DFT results

compound; space group; case; measured; theory; theoretical band gap [eV]
Co3NiCu3Zn; P-6m2; -; -; DFT-LDA; 0.0
PdNi3Ge4; Pm; -0.75% uniaxial strain along [001]; -; DFT (PBE); 0.0
Sn4SeS3; Pm-3m; on the lattice of Cd4SeS3; SnS0.75Se0.25 (alloy, orthorhombic, Pnma): smallest direct gap 1.2 eV (film, UV-Vis transmission); DFT-LDA; 0.0
Ga3AlP2As2; Cm; -1.5% uniaxial strain along [001]; -; HSEsol; 1.9
Pd3Co; Pm-3m; -; -; BLYP; 0.0
MoAsI; Pnma; -1% biaxial strain in the (001) plane; -; optB88-vdW; 0.0
W4S7Te; Cm; -; -; HSE06@PBE; 1.3
SnPtS2Se2; P2/m; -; -; hybrid DFT (HSE06); 0.8
Al2GaLaSb4; Cm; -; -; DFT (r2SCAN); 0.0
SnGeSb2Te5; Cm; -1% biaxial strain in the (010) plane; -; hybrid DFT (HSE06); 0.0
MoWS2Te2; -; two-dimensional (2D) nanosheet, +4.8% biaxial strain in its plane; -; HSE06@PBE; 1.0
In3P2As; P3m1; +0.75% biaxial strain in the (0001) plane; -; HSE06@PBE; 1.0
caesium silver antimony bromide; Fm-3m; on the lattice of Cs2AgSbCl6; unstrained Cs2AgSbBr6 (double perovskite, Fm-3m): band gap 1.64 eV (indirect); vdW-DF; 0.8
ZnGeSb2; R3m; -; -; DFT (PBEsol); 0.0
Zn4Te3Se; P-43m; -; -; DFT (r2SCAN); 1.6
Ru2PS; Pmm2; -; -; DFT (PBEsol); 0.0
rock-salt InN; Fm-3m; -; InN (P63mc): band gap 0.68 eV (300 K, direct); optB86b-vdW; 0.0
NbTaLi2O6; R-3; -; -; LAK; 3.5
Mg3AsH3; Pm-3m; -; -; DFT (PBEsol); 1.9
dithallium oxide; -; two-dimensional (2D) nanosheet; -; PBE+SOC; 0.9
Zr2Al; I4/mcm; -1% biaxial strain in the (001) plane; unstrained Zr2Al (phase not stated): band gap 0 eV (metallic, no gap); DFT (PBE); 0.0
ZrSiCSn; P3m1; on the lattice of GeSiCSn; -; DFT (PBE); 0.0
cubic antiperovskite SnCa3O; -; -; -; HSEsol; 0.4
Rb6BiAs; P4/mmm; at 4.5 GPa; -; HSE06+D3(BJ); 1.4